Experimentally, LiBO2 (P21/c) has an optical gap of 7.56 eV (vacuum-UV transmission cutoff). gamma-LiBO2 was studied in evGW0, where its theoretical band gap equals 11.15 eV.
When ScPt2 (Laves, Fd-3m) is measured, the band gap is 0 eV (a metal, no gap). Within r²SCAN, the Sc-Pt compound ScPt2 (space group I4/mmm, tetragonal) is found to have a theoretical band gap of 0.00 eV.
Within r²SCAN+U+rVV10, CoO3H3 (space group R3c, rhombohedral) is found to have a net magnetization of 0.00 Bohr magnetons per atom.
Within r²SCAN+U, FeHAs2O7 (space group P1, triclinic) is found to have a formation energy of -1.41 eV/atom.